YGa2 (space group Cmcm) by GGA-PBEsol → volume 20.6 Å3/atom [experiment: YGa2 (P6/mmm): volume = 21.05 Å³/atom (diffraction)]
monoclinic LaSc2F3At6 (space group #8) by DFT-LDA → calculated minimum direct band gap 1.288 eV
tetragonal K2SeCl4 (space group #139) by LAK → enthalpy of formation -1.48 eV atom⁻¹
rhombohedral barium titanate, +0.8% (11-20) biaxial strain by r²SCAN → static dielectric constant 33.7 [experiment: unstrained BaTiO3 (trigonal, R3m): static permittivity = 500 (173 to 203 K, approximate, below 1e8 Hz)]